Simulation summary

## B3 AlSb, (110) surface plane, 13.1 Å thin film
revPBE+D3 results
VBM depth below vacuum: 4.77 eV
lab value: ionisation energy 5.22 eV ((110) face)